## PrH2 (space group Fm-3m)
SCAN results
volume: 14.2 Å³ per atom
observed: volume 13.80 Å³/atom (diffraction)

## anatase titanium dioxide (space group I41/amd)
HSEsol results
remark: without LO-TO splitting
highest zone-center phonon: 653 cm⁻¹
observed: highest zone-centre phonon 639 cm⁻¹ (anatase, powder, Raman)